Simulation summary

When the (100) face of orthorhombic NiPtGeSi (space group Pmn2₁, no. 31) (d_slab = 5.3 Å) is calculated with r2SCAN meta-GGA, the work function Φ is 4.74 eV.
When the (100) face of tetragonal GaMnGe (space group P4/nmm, no. 129) (d_slab = 9.9 Å) is calculated with DFT-LDA, the work function Φ is 4.77 eV.
We ran r2SCAN meta-GGA on the (001) surface of Hf2Au (space group I4/mmm) (5.8 Å film) and found that its work function Φ is 3.93 eV.
We ran DFT (PBE) on the (010) face of monoclinic AlGa₃N₄ (space group C2/m, no. 12) (d_slab = 4.5 Å) and found that its work function Φ is 4.74 eV. Measurements on Al0.25Ga0.75N (alloy, P63mc) find a work function of 2.9 eV (film, (000-1) face, Si-doped n-type, N-polarity, 20 nm strained on GaN, cleaned surface, UPS).
When the (100) face of orthorhombic NiTh (space group Pnma, no. 62) (d_slab = 13.9 Å) is calculated with r2SCAN meta-GGA, the work function Φ is 2.61 eV.
We ran DFT-LDA on the (100) face of monoclinic MoAs₂ (molybdenum diarsenide) (space group C2/m, no. 12) (d_slab = 3.9 Å) and found that its work function Φ is 4.66 eV.
We ran DFT (PBE) on the (110) face of cubic MgSr (space group Pm3̄m, no. 221) (d_slab = 14.8 Å) and found that its work function Φ is 2.81 eV.
We ran DFT (PBEsol) on a (010) slab of SnInAg₂ (around 10 Å in thickness, indices relative to the ordered structure's axes, outermost In exchanged for Al) and found that its work function Φ is 4.36 eV.
When the (100) face of orthorhombic BiSrBa (space group Imm2, no. 44) (d_slab = 7.7 Å) is calculated with PBE+D3, the work function Φ is 1.43 eV.
When a (100) slab of Zr₃Si₂ (~11 Å thick, outermost Si replaced by C) is calculated with DFT (PBE), the work function Φ is 3.31 eV.
When a two-dimensional crystal of rhombohedral GeBi₂Te₄ (space group R3m, no. 160) (number of layers: 2) is calculated with DFT-LDA (remark: doubtful), the work function Φ is 4.45 eV.
When the (112̄0) face of hcp metallic silver (d_slab = 5.7 Å) is calculated with DFT (PBEsol), the work function Φ is 4.33 eV. Measurements on Ag (Fm-3m) find a work function of 4.6 eV (electrode layer, UPS).
When the (110) face of tetragonal Al₂NiCo (space group P4/mmm, no. 123) (d_slab = 8.0 Å) is calculated with DFT (PBE), the work function Φ is 4.81 eV.
We ran DFT (PBE) on the (100) surface of TiPtSi2 (space group Pmn21) (8.1 Å film) and found that its work function Φ is 4.40 eV.
When the (100) face of monoclinic Ru₂GeSi (space group P2₁, no. 4) (d_slab = 14.4 Å) is calculated with DFT (PBE), the work function Φ is 4.56 eV.
We ran r2SCAN meta-GGA on the (111) face of cubic Pt₃V (space group Pm3̄m, no. 221) (d_slab = 6.8 Å) (remark: doubtful) and found that its work function Φ is 5.07 eV.
We ran r2SCAN meta-GGA on the point defect Sb_Sn (next to 5 S and 1 Se) in a sheet of Sn₂S₃Se (1 out of 12) and found that its work function Φ is 5.65 eV.
We ran DFT (PBEsol) on the (110) surface of TiCo (space group Pm-3m) (6.2 Å film) and found that its work function Φ is 4.26 eV.
When the (112̄0) face of rhombohedral CoPtOSe (space group R3m, no. 160) (d_slab = 7.9 Å) is calculated with revPBE, the work function Φ is 4.59 eV.
We ran DFT (PBEsol) on the (010) face of orthorhombic CuCoSi₂ (space group Pmc2₁, no. 26) (d_slab = 11.3 Å) and found that its work function Φ is 4.07 eV.
When the (110) face of cubic NiNbSi (space group F4̄3m, no. 216) (d_slab = 9.8 Å) is calculated with DFT (PBE), the work function Φ is 4.65 eV.
When the (100) surface of Ca4Bi2O (space group I4/mmm) (11.8 Å film) is calculated with DFT (PBEsol), the work function Φ is 3.24 eV.
We ran r2SCAN meta-GGA on the (010) face of monoclinic NiPdSi₂ (space group P2₁/m, no. 11) (d_slab = 6.7 Å) and found that its work function Φ is 4.73 eV.
When the (010) surface of IrPtSi2 (space group P21/m) (3.6 Å film) is calculated with r2SCAN meta-GGA, the work function Φ is 4.84 eV.
We ran DFT (PBEsol) on the point defect Va_V[0] in a sheet of VWS₄ (simulation box of 36 atoms) and found that its work function Φ is 5.87 eV.
We ran DFT (PBEsol) on the (010) face of monoclinic Mo₂WC₃ (space group Cm, no. 8) (d_slab = 8.7 Å) and found that its work function Φ is 4.46 eV.
We ran revPBE on the (112̄0) face of sudburyite (palladium monoantimonide) (space group P6₃/mmc, no. 194) (d_slab = 8.1 Å) and found that its work function Φ is 4.59 eV.
When the (001) surface of YB12 (space group Fm-3m) (11.2 Å film) is calculated with DFT (PBEsol), the work function Φ is 5.35 eV. Experiment gives YB12 (Fm-3m) a work function of 4.6 eV.
We ran PBE+D3(BJ) on a sheet of MoReSe4 (space group C2/m) (2 layers) and found that its work function Φ is 4.16 eV.
We ran DFT (PBEsol) on the (100) face of tetragonal barium iron arsenide (space group I4/mmm, no. 139) (d_slab = 11.7 Å) (remark: doubtful) and found that its work function Φ is 3.81 eV. As measured, BaFe2As2 (122-type iron arsenide, I4/mmm) has a work function of 1.8 eV ((001) face, photoemission spectroscopy).
When the (101̄0) face of rhombohedral Ga₄PtRhLi₂ (space group R3̄m, no. 166) (d_slab = 3.8 Å) is calculated with AM05, the work function Φ is 3.41 eV.
We ran DFT-LDA on a sheet of ZrSnSTe3 (remark: doubtful) and found that its work function Φ is 5.31 eV.